Calculated properties

compound & space group & measured & functional & result \\
\hline
C16H13CuIN2P & P-1 & - & r2SCAN+rVV10 & E above hull 213 meV/atom; atomization energy per atom 5.06 eV per atom; density 2.00 g/cm³; formation energy per atom including spin-orbit coupling 0.010 eV per atom \\
HfZr2Co intermetallic & Pnma & - & r2SCAN meta-GGA & magnitude of CQ(Zr) 24.6 MHz; highest-frequency Zr NQR line 7.21 MHz; electric field gradient (EFG) Vzz at cobalt nuclei 7.99 ×10²¹ V/m²; quadrupole asymmetry parameter for cobalt 0.22; magnitude of CQ(Co) 81.2 MHz; highest-frequency Co NQR line 17.3 MHz \\
ScPdSn intermetallic & P-62m & - & r2SCAN meta-GGA & partial DOS of Sc 3d states at EF per eV and Sc atom 0.38; partial DOS of Pd 4d states at EF per eV and Pd atom 0.12; partial DOS of Sn 5s states at EF per eV and Sn atom 0.041; partial DOS of Sn 5p states at EF per eV and Sn atom 0.17 \\
Sc2ZrGa intermetallic & P4/mmm & - & r2SCAN meta-GGA & unscreened plasma energy of the conduction electrons 3.54 eV; lowest principal unscreened plasma frequency 3.45 eV; lowest-energy plasmon 14.27 eV; plasmonic quality factor −ε1/ε2 at 633 nm 0.31; total solar absorptance of an opaque surface 43 %; daylight transmission at 10 nm thickness 29 % \\
Cs3SrZn2F9 (cesium strontium zinc fluoride) & P-3m1 & - & r2SCAN meta-GGA & electron effective mass m* 0.51 m0 \\
CoIrAl2 & Fm-3m & - & r2SCAN meta-GGA & electronic density of states at the Fermi level N(EF) 0.23 per eV per atom \\
Ti6MnIn2 intermetallic & P-62m & - & r2SCAN+SOC & magnetocrystalline anisotropy energy per unit volume 0.077 MJ/m³; magnetic anisotropy energy (MAE) 0.077 meV per magnetic atom \\
C14H19BrO4 & P2_1 & - & r2SCAN+rVV10 & E above hull 185 meV/atom; atomization energy per atom 4.61 eV per atom; density 1.70 g/cm³ \\
Mg2CoF6 (magnesium cobalt fluoride) & R3 & - & r2SCAN+U & shortest Mg–F distance 1.96 Å; shortest Co–F distance 2.00 Å \\
Mn(O2)F4 & P-1 & - & r2SCAN+rVV10 & average partial charge on manganese by Bader partitioning 2.17 e; average partial charge on oxygen by Bader partitioning 0.12 e; average partial charge on fluorine by Bader partitioning -0.60 e \\
RbVI3 (rubidium vanadium iodide) & P6_3cm & ordered moment 1.44 μB (for V, at a low temperature, by neutron scattering) & r2SCAN+U+rVV10 & largest sphere-integrated spin magnetic moment 2.66 μB; average spin splitting in the highest 1 eV of occupied states 0.002 eV; average spin splitting in the lowest 1 eV of unoccupied states 0.005 eV; energy by which the best altermagnetic configuration is favored over the best non-altermagnetic one 0.2 meV per magnetic atom \\
Pt2RhSi (platinum rhodium silicide) & Fmmm & - & r2SCAN meta-GGA & heat of formation -0.55 eV per atom \\